Simulation summary

Experimentally, CsVCl3 (P63/mmc) has a volume of 26.79 Å³/atom (diffraction). At the GGA-PBE level, hexagonal CsVCl3 [P63/mmc] shows an atomic volume of 28.7 A^3/atom. In experiments on BiCuS2 (Pnma), the volume is 21.81 Å³/atom (diffraction). According to HSE06+D3, BiCuS2 [Pnma] has an atomic volume of 20.9 A^3/atom.